Task: estimate the r2SCAN meta-GGA result for GeLa2Zn2 [C2/m].
Answer: resistivity times mean free path along worst axis 51.2 ×10⁻¹⁶ Ω m² and spin polarisation of current 13 %

Q: What does HSE06 hybrid DFT give for Co2FO3 [Cmce]?
A: The calculated least direct gap is 1.39 eV.

Q: What does r2SCAN meta-GGA give for disodium tellurate [P2_1/c]?
A: The volume is 13.2 Å³ per atom.
As measured, Na2TeO4 (P21/c) has a volume of 13.20 Å³/atom (diffraction).

Q: What does r2SCAN+rVV10 give for Na2RaSnS4 [I-42m]?
A: The energy above hull is 0.0 meV/atom, the cohesive energy is 3.85 eV/atom, the density is 3.99 g/cm³ and the formation energy with spin-orbit coupling is -1.384 eV/atom.

Q: What does r2SCAN+rVV10 give for In6SnBi4 [P-6m2]?
A: The permittivity at 633 nm (ε1) is -22 and the permittivity at 633 nm (ε2) is 25.

Q: What does r2SCAN+rVV10 give for ClIORb4 [Cmcm]?
A: The nearest neighbours (Rb–O) is 2.65 Å, the nearest neighbours (Rb–Cl) is 3.55 Å and the nearest neighbours (Rb–I) is 3.56 Å.

Q: What does r2SCAN meta-GGA give for CoIrZr2 [Amm2]?
A: The sizes of spin moments (with spin-orbit coupling, Co) is 1.08 μB.

Q: What does r2SCAN meta-GGA give for CuF8Li2Pb [Cmmm]?
A: The volume is 11.8 Å³ per atom.

Task: estimate the r2SCAN+rVV10 result for C24H16Cd2N14O6 [P-1].
Answer: bulk modulus 16 GPa

Q: What does r2SCAN meta-GGA give for O5RuSr2 [Pnma]?
A: The shear modulus is 50.4 GPa, the Young's modulus is 129 GPa, the Poisson ratio is 0.28, the density is 5.57 g/cm³, the hydrostatic bulk modulus is 99.0 GPa and the universal anisotropy index is 0.11.

Q: What does r2SCAN meta-GGA give for Al2GaSc2 [P4/mbm]?
A: The mean Bader charge (Sc) is 1.39 e, the mean Bader charge (Ga) is -1.75 e and the mean Bader charge (Al) is -0.51 e.

Task: estimate the r2SCAN meta-GGA result for AgMg3Sc [Pnma].
Answer: plasma frequency 3.40 eV, rms Fermi velocity 3.95 ×10⁵ m/s, resistivity times mean free path 18.3 ×10⁻¹⁶ Ω m², lowest plasma frequency 3.10 eV, highest plasma frequency 3.93 eV and resistivity times mean free path along best axis 14.1 ×10⁻¹⁶ Ω m²

Q: What does r2SCAN meta-GGA give for AuIn4Rh5 [P4/mmm]?
A: The absorption of a small sphere in water (400 to 700 nm) is 19 μm²/μm³ and the absorption of a small sphere in water (700 to 1350 nm) is 5.6 μm²/μm³.

Task: estimate the r2SCAN meta-GGA result for PTa2Zr [Cmcm].
Answer: volume 17.5 Å³ per atom

Task: estimate the r2SCAN+rVV10 shifted to the HSE06 gap result for ordered RbI0.8Br0.2 [Immm].
Answer: onset of direct absorption at 1 per μm 4.95 eV, calculated onset above band gap 0.04 eV, onset of direct absorption at 10 per μm 5.88 eV, direct absorption at 589 nm 0.00 per μm and efficiency of an ideal solar cell 0.5 μm thick by direct absorption 0.0 %

Q: What does r2SCAN meta-GGA give for GaLa3Ni3 [Cmcm]?
A: The mean Bader charge (La) is 1.13 e, the mean Bader charge (Ni) is -0.94 e and the mean Bader charge (Ga) is -0.57 e.

Task: estimate the r2SCAN meta-GGA result for CuGa6Pd [C2/m].
Answer: states at the Fermi level per eV per atom of its element (Pd 4d) 0.17, states at the Fermi level per eV per atom of its element (Cu 3d) 0.11, states at the Fermi level per eV per atom of its element (Ga 4s) 0.049 and states at the Fermi level per eV per atom of its element (Ga 4p) 0.32

Q: What does r2SCAN meta-GGA give for Ag2BaGaS4 [I222]?
A: The nearest neighbours (Ga–S) is 2.28 Å, the nearest neighbours (Ag–S) is 2.47 Å and the nearest neighbours (Ba–S) is 3.22 Å.

Task: estimate the r2SCAN+rVV10 result for CaSr2Te4Y [P2/m].
Answer: bulk modulus 45 GPa

Q: What does r2SCAN meta-GGA give for YNiCu2 [Cmcm]?
A: The colour CIELAB (L*) is 82, the colour CIELAB (a*) is -3, the colour CIELAB (b*) is 4 and the colour CIELAB (C*) is 5.

Task: estimate the r2SCAN meta-GGA result for Hf4In3V [P4/mmm].
Answer: net moment 0.00 μB per atom

Q: What does r2SCAN+rVV10 give for AuNb2Se6 [C2/m]?
A: The reflectance (450 nm) is 38 %, the reflectance (550 nm) is 39 %, the reflectance (633 nm) is 37 % and the reflectance (650 nm) is 37 %.

Q: What does r2SCAN shifted to the HSE06 gap+SOC give for BiSbS3 [Pnma]?
A: The refractive index at 589 nm (along a) is 4.34, the refractive index at 589 nm (along b) is 4.34 and the refractive index at 589 nm (along c) is 3.80.

Task: estimate the r2SCAN meta-GGA result for AuInLa6 [I4/mmm].
Answer: reflectance (450 nm) 66 %, reflectance (550 nm) 70 %, reflectance (633 nm) 69 % and reflectance (650 nm) 69 %